DFT results

Within DFT-r2SCAN, trilithium hexafluoroferrate (Li3FeF6) in R-3, No. 148 (remark: with a line 87% as strong at 137 cm⁻¹) is found to have a wavenumber of the strongest IR band of 475 cm-1.

MnSb2O6 in P-31m was studied in DFT-r2SCAN, where its wavenumber of the strongest IR band equals 520 cm-1, its IR intensity of the strongest mode equals 2515 km/mol per formula unit, its volume-normalised total infrared band strength equals 52.97 km/mol per Å³, its fraction of the total IR intensity in the strongest line equals 43 % and its highest Γ-point phonon frequency without LO–TO splitting equals 654 cm-1.

Within r2SCAN+rVV10, BaAg2GeS4 in I-42m is found to have a wavenumber of the strongest IR band of 395 cm-1, an IR intensity of the strongest mode of 648 km/mol per formula unit, a volume-normalised total infrared band strength of 11.06 km/mol per Å³, a fraction of the total IR intensity in the strongest line of 32 % and a highest Γ-point phonon frequency without LO–TO splitting of 395 cm-1.

BaAu2SnS4 in C2221 was studied in r2SCAN+rVV10 (remark: with a line 83% as strong at 331 cm⁻¹), where its wavenumber of the strongest IR band equals 321 cm-1.

Experimentally, MgCr2O4 (Fd-3m) has a highest zone-centre phonon of 684 cm⁻¹ (single crystal, Raman). spinel magnesium chromite was studied in DFT-r2SCAN, where its wavenumber of the strongest IR band equals 467 cm-1, its IR intensity of the strongest mode equals 2999 km/mol per formula unit, its volume-normalised total infrared band strength equals 64.51 km/mol per Å³, its fraction of the total IR intensity in the strongest line equals 64 % and its highest Γ-point phonon frequency without LO–TO splitting equals 683 cm-1.

Sr2LuBiO6 in P21/c was studied in r2SCAN+rVV10 (remark: with a line 87% as strong at 321 cm⁻¹), where its wavenumber of the strongest IR band equals 261 cm-1.

In the lab, CuFeO2 (R-3m) shows a highest zone-centre phonon of 692.3 cm⁻¹ (rhombohedral delafossite, single crystal, Raman spectroscopy). 3R-copper(I) ferrite was studied in r2SCAN+U, where its wavenumber of the strongest IR band equals 345 cm-1, its IR intensity of the strongest mode equals 1986 km/mol per formula unit, its volume-normalised total infrared band strength equals 57.35 km/mol per Å³, its fraction of the total IR intensity in the strongest line equals 76 % and its highest Γ-point phonon frequency without LO–TO splitting equals 684 cm-1.

CoCu2SiO5 in C2/m, No. 12 was studied in r2SCAN+U (remark: with a line 91% as strong at 882 cm⁻¹), where its wavenumber of the strongest IR band equals 934 cm-1.

Within r2SCAN+D3, KSbS2 in C2/c, No. 15 is found to have a wavenumber of the strongest IR band of 136 cm-1, an IR intensity of the strongest mode of 807 km/mol per formula unit, a volume-normalised total infrared band strength of 12.49 km/mol per Å³, a fraction of the total IR intensity in the strongest line of 57 % and a highest Γ-point phonon frequency without LO–TO splitting of 333 cm-1.

MoCu2O4 in I41/amd, No. 141 was studied in r2SCAN+U, where its wavenumber of the strongest IR band equals 887 cm-1, its IR intensity of the strongest mode equals 2179 km/mol per formula unit, its volume-normalised total infrared band strength equals 35.23 km/mol per Å³, its fraction of the total IR intensity in the strongest line equals 60 % and its highest Γ-point phonon frequency without LO–TO splitting equals 937 cm-1.

Within r2SCAN+D3, cadmium(II) selenide (CdSe) in P3221, No. 154 (remark: with a line 99% as strong at 131 cm⁻¹) is found to have a wavenumber of the strongest IR band of 151 cm-1.

GaMnBaF7 in C2/c, No. 15 was studied in r2SCAN+U (remark: with a line 83% as strong at 497 cm⁻¹), where its wavenumber of the strongest IR band equals 516 cm-1.

Mn7F16 in C2/m was studied in r2SCAN+U (remark: with a line 99% as strong at 369 cm⁻¹), where its wavenumber of the strongest IR band equals 413 cm-1.

Cu5Li2Si4O14 in P-1, No. 2 was studied in r2SCAN+U (remark: with a line 93% as strong at 983 cm⁻¹), where its wavenumber of the strongest IR band equals 902 cm-1.

TmCoO3 in Pnma was studied in r2SCAN+U (remark: with a line 98% as strong at 549 cm⁻¹), where its wavenumber of the strongest IR band equals 603 cm-1.

Experiment gives Ba2MgWO6 (Fm-3m) a highest zone-centre phonon of 807 cm⁻¹ (300 K, Raman spectroscopy). Within DFT-r2SCAN, double perovskite Ba2MgWO6 in Fm-3m is found to have a wavenumber of the strongest IR band of 287 cm-1, an IR intensity of the strongest mode of 5945 km/mol per formula unit, a volume-normalised total infrared band strength of 72.09 km/mol per Å³, a fraction of the total IR intensity in the strongest line of 62 % and a highest Γ-point phonon frequency without LO–TO splitting of 810 cm-1.

Within r2SCAN+rVV10, SnAg2BaS4 in I222, No. 23 (remark: with a line 91% as strong at 353 cm⁻¹) is found to have a wavenumber of the strongest IR band of 182 cm-1.

Within DFT-r2SCAN, CsPbF3 in R3c is found to have a wavenumber of the strongest IR band of 159 cm-1, an IR intensity of the strongest mode of 659 km/mol per formula unit, a volume-normalised total infrared band strength of 14.65 km/mol per Å³, a fraction of the total IR intensity in the strongest line of 41 % and a highest Γ-point phonon frequency without LO–TO splitting of 410 cm-1.

Within DFT-r2SCAN, Cr2TeO6 in P42/mnm, No. 136 (remark: with a line 83% as strong at 654 cm⁻¹) is found to have a wavenumber of the strongest IR band of 523 cm-1.

Within r2SCAN+U+rVV10, Ca2CuP2O8 in C2/m, No. 12 is found to have a wavenumber of the strongest IR band of 942 cm-1, an IR intensity of the strongest mode of 2037 km/mol per formula unit, a volume-normalised total infrared band strength of 46.64 km/mol per Å³, a fraction of the total IR intensity in the strongest line of 27 % and a highest Γ-point phonon frequency without LO–TO splitting of 1132 cm-1.

Within r2SCAN+rVV10, stibnite diantimony trisulfide is found to have a wavenumber of the strongest IR band of 111 cm-1, an IR intensity of the strongest mode of 1521 km/mol per formula unit, a volume-normalised total infrared band strength of 32.06 km/mol per Å³, a fraction of the total IR intensity in the strongest line of 38 % and a highest Γ-point phonon frequency without LO–TO splitting of 343 cm-1.

Within DFT-r2SCAN, AlGa2N3 in Cmc21, No. 36 (remark: with a line 86% as strong at 588 cm⁻¹) is found to have a wavenumber of the strongest IR band of 559 cm-1.

Ba5OS4 in R-3m, No. 166 was studied in DFT-r2SCAN (remark: with a line 83% as strong at 157 cm⁻¹), where its wavenumber of the strongest IR band equals 151 cm-1.

AgInSnSe4 in I-4 was studied in r2SCAN+rVV10, where its wavenumber of the strongest IR band equals 206 cm-1, its IR intensity of the strongest mode equals 332 km/mol per formula unit, its volume-normalised total infrared band strength equals 5.21 km/mol per Å³, its fraction of the total IR intensity in the strongest line equals 33 % and its highest Γ-point phonon frequency without LO–TO splitting equals 239 cm-1.

CoNdCaO4 in I4mm, No. 107 was studied in r2SCAN+U, where its wavenumber of the strongest IR band equals 666 cm-1, its IR intensity of the strongest mode equals 2020 km/mol per formula unit, its volume-normalised total infrared band strength equals 77.61 km/mol per Å³, its fraction of the total IR intensity in the strongest line equals 32 % and its highest Γ-point phonon frequency without LO–TO splitting equals 666 cm-1.